{"compound": "Si2GeN4", "space_group": "P2_1/m", "system": "ε_biax = +2.4% in the (100) plane", "method": "DFT (PBEsol)", "unit-cell parameter a [Å]": 7.677, "unit-cell parameter b [Å]": 3.036, "lattice parameter c [Å]": 7.959, "ρ [g/cm³]": 3.846, "mean nearest-neighbour (NN) spacing [Å]": 1.763, "smallest first-neighbour distance of silicon [Å]": 1.735}
{"compound": "calcite-type AlBO3", "method": "DFT (PBEsol)", "unit-cell parameter a [Å]": 4.478, "lattice parameter c [Å]": 13.72, "ρ [g/cm³]": 3.587, "mean nearest-neighbour (NN) spacing [Å]": 1.492, "smallest first-neighbour distance of aluminum [Å]": 1.926, "distance from Al to its farthest first-shell neighbor [Å]": 1.926, "experimental value": "a = 4.464, c = 13.745 Å (diffraction)"}
{"compound": "CdPbSSe", "space_group": "R3m", "system": "ε_biax = -0.8% in the (0001) plane", "method": "DFT (PBEsol)", "unit-cell parameter a [Å]": 4.035, "lattice parameter c [Å]": 20.07, "ρ [g/cm³]": 7.582, "mean nearest-neighbour (NN) spacing [Å]": 2.801, "smallest first-neighbour distance of selenium [Å]": 2.827, "distance from Se to its farthest first-shell neighbor [Å]": 2.995}
{"compound": "Pb2TiSnO6", "space_group": "Amm2", "method": "DFT (PBEsol)", "unit-cell parameter a [Å]": 3.995, "unit-cell parameter b [Å]": 7.966, "lattice parameter c [Å]": 8.236, "ρ [g/cm³]": 8.579, "mean nearest-neighbour (NN) spacing [Å]": 2.045}
{"compound": "MgZn5O6", "space_group": "P3m1", "system": "+3% uniaxial strain parallel to [1-100]", "method": "DFT (PBEsol)", "unit-cell parameter a [Å]": 3.310, "lattice parameter c [Å]": 15.44, "ρ [g/cm³]": 5.180, "mean nearest-neighbour (NN) spacing [Å]": 1.979, "smallest first-neighbour distance of magnesium [Å]": 1.968, "distance from Mg to its farthest first-shell neighbor [Å]": 1.988}
{"compound": "La2Ag5Al", "space_group": "R-3m", "method": "DFT (PBE)", "unit-cell parameter a [Å]": 5.133, "lattice parameter c [Å]": 24.04, "ρ [g/cm³]": 7.664, "mean nearest-neighbour (NN) spacing [Å]": 2.927}
{"compound": "BiVC2", "space_group": "P63mc", "system": "-1.2% biaxial strain in the (0001) plane", "method": "PBE+D3(BJ)", "unit-cell parameter a [Å]": 3.308, "lattice parameter c [Å]": 13.76, "ρ [g/cm³]": 7.229, "mean nearest-neighbour (NN) spacing [Å]": 2.010, "smallest first-neighbour distance of carbon [Å]": 1.910, "distance from C to its farthest first-shell neighbor [Å]": 1.948}
{"compound": "SiSn", "space_group": "P3m1", "method": "DFT (PBEsol)", "unit-cell parameter a [Å]": 4.204, "lattice parameter c [Å]": 10.49, "ρ [g/cm³]": 4.553, "mean nearest-neighbour (NN) spacing [Å]": 2.517, "smallest first-neighbour distance of silicon [Å]": 2.351, "distance from Si to its farthest first-shell neighbor [Å]": 2.588}
{"compound": "InGaP2", "space_group": "P3m1", "system": "ordered P3m1 structure with 50% unlike-atom pairs", "method": "DFT (LDA)", "unit-cell parameter a [Å]": 3.948, "lattice parameter c [Å]": 13.07, "ρ [g/cm³]": 4.639, "mean nearest-neighbour (NN) spacing [Å]": 2.383}
{"compound": "HfVO4", "space_group": "Cmmm", "method": "DFT (PBEsol)", "unit-cell parameter a [Å]": 6.527, "unit-cell parameter b [Å]": 6.590, "lattice parameter c [Å]": 3.080, "ρ [g/cm³]": 7.356, "mean nearest-neighbour (NN) spacing [Å]": 1.951}
{"compound": "W3GeSi5", "space_group": "Cm", "system": "+3% uniaxial strain parallel to [010]", "method": "DFT (r2SCAN)", "unit-cell parameter a [Å]": 12.02, "unit-cell parameter b [Å]": 4.708, "lattice parameter c [Å]": 4.529, "ρ [g/cm³]": 10.07, "mean nearest-neighbour (NN) spacing [Å]": 2.579, "smallest first-neighbour distance of tungsten [Å]": 2.585}
{"compound": "HfTiMo2CN3", "space_group": "P3m1", "system": "+3.6% uniaxial strain along [1-100]", "method": "DFT (PBE)", "unit-cell parameter a [Å]": 3.018, "lattice parameter c [Å]": 11.29, "ρ [g/cm³]": 9.032, "mean nearest-neighbour (NN) spacing [Å]": 2.192, "smallest first-neighbour distance of titanium [Å]": 2.165, "distance from Ti to its farthest first-shell neighbor [Å]": 2.212}
{"compound": "Hf5ZrN6", "space_group": "P-62m", "system": "+0.75% uniaxial strain parallel to [0001]", "method": "DFT (PBE)", "unit-cell parameter a [Å]": 5.475, "lattice parameter c [Å]": 5.500, "ρ [g/cm³]": 12.42, "mean nearest-neighbour (NN) spacing [Å]": 2.276, "smallest first-neighbour distance of nitrogen [Å]": 2.271, "distance from N to its farthest first-shell neighbor [Å]": 2.303}
{"compound": "NbW", "space_group": "P21/m", "method": "DFT (PBE)", "unit-cell parameter a [Å]": 2.802, "unit-cell parameter b [Å]": 4.562, "lattice parameter c [Å]": 5.383, "ρ [g/cm³]": 13.56, "mean nearest-neighbour (NN) spacing [Å]": 2.780, "cell angle beta (conventional cell) [°]": 99.89}
{"compound": "Ge3Si7", "space_group": "Cm", "system": "-0.8% uniaxial strain parallel to [010]", "method": "DFT (PBE)", "unit-cell parameter a [Å]": 20.43, "unit-cell parameter b [Å]": 3.900, "lattice parameter c [Å]": 5.566, "ρ [g/cm³]": 3.227, "mean nearest-neighbour (NN) spacing [Å]": 2.386, "smallest first-neighbour distance of germanium [Å]": 2.417}
{"compound": "HfSi2O6", "space_group": "C222", "system": "under 3 GPa pressure", "method": "DFT (PBEsol)", "unit-cell parameter a [Å]": 5.142, "unit-cell parameter b [Å]": 9.701, "lattice parameter c [Å]": 5.945, "ρ [g/cm³]": 3.703, "mean nearest-neighbour (NN) spacing [Å]": 1.647, "average distance from the Hf site to its 4 nearest neighbors [Å]": 1.917}
{"compound": "Sn3Si5", "space_group": "Amm2", "method": "DFT (PBEsol)", "unit-cell parameter a [Å]": 4.138, "unit-cell parameter b [Å]": 8.199, "lattice parameter c [Å]": 11.77, "ρ [g/cm³]": 4.131, "mean nearest-neighbour (NN) spacing [Å]": 2.466}
{"compound": "CuPt-ordered In2AsSb", "space_group": "R3m", "system": "ε_biax = -0.75% in the (10-10) plane", "method": "DFT (PBEsol)", "unit-cell parameter a [Å]": 4.473, "lattice parameter c [Å]": 21.72, "ρ [g/cm³]": 5.684, "mean nearest-neighbour (NN) spacing [Å]": 2.677, "smallest first-neighbour distance of antimony [Å]": 2.767, "distance from Sb to its farthest first-shell neighbor [Å]": 2.810}
{"compound": "Co3NiB2", "space_group": "Fmm2", "method": "DFT (PBE)", "unit-cell parameter a [Å]": 4.197, "unit-cell parameter b [Å]": 7.059, "lattice parameter c [Å]": 7.026, "ρ [g/cm³]": 8.203, "mean nearest-neighbour (NN) spacing [Å]": 2.120, "smallest first-neighbour distance of cobalt [Å]": 2.128}
{"compound": "ZrTiSi2", "space_group": "P2_1/m", "system": "ε_biax = -0.5% in the (100) plane", "method": "DFT (PBE)", "unit-cell parameter a [Å]": 5.196, "unit-cell parameter b [Å]": 3.705, "lattice parameter c [Å]": 6.777, "ρ [g/cm³]": 4.971, "mean nearest-neighbour (NN) spacing [Å]": 2.545, "smallest first-neighbour distance of titanium [Å]": 2.603}
{"compound": "InGa5P3As3", "space_group": "Pm", "method": "DFT (PBEsol)", "unit-cell parameter a [Å]": 6.883, "unit-cell parameter b [Å]": 3.975, "lattice parameter c [Å]": 9.738, "ρ [g/cm³]": 4.868, "mean nearest-neighbour (NN) spacing [Å]": 2.391, "cell angle beta (conventional cell) [°]": 90.07}
{"compound": "TiSiC2", "space_group": "P6_3mc", "system": "ε_biax = -3% in the (0001) plane", "method": "DFT (PBEsol)", "unit-cell parameter a [Å]": 3.125, "lattice parameter c [Å]": 10.58, "ρ [g/cm³]": 3.710, "mean nearest-neighbour (NN) spacing [Å]": 1.901, "smallest first-neighbour distance of titanium [Å]": 1.954, "distance from Ti to its farthest first-shell neighbor [Å]": 2.102}
{"compound": "HfNbN2", "space_group": "C2/m", "system": "-1.2% uniaxial strain along [100]", "method": "DFT (PBE)", "unit-cell parameter a [Å]": 12.09, "unit-cell parameter b [Å]": 3.073, "lattice parameter c [Å]": 5.320, "ρ [g/cm³]": 11.12, "mean nearest-neighbour (NN) spacing [Å]": 2.218, "smallest first-neighbour distance of hafnium [Å]": 2.229}
{"compound": "KNaVF6", "space_group": "F-43m", "method": "DFT (PBEsol)", "unit-cell parameter a [Å]": 8.212, "ρ [g/cm³]": 2.723, "mean nearest-neighbour (NN) spacing [Å]": 2.012}